How well do first-principles methods describe C8H8N2S (P-1)?

Volume: calculated: r²SCAN+rVV10 9.83 Å³/atom | lab: 10.66 Å³/atom (298 K, diffraction)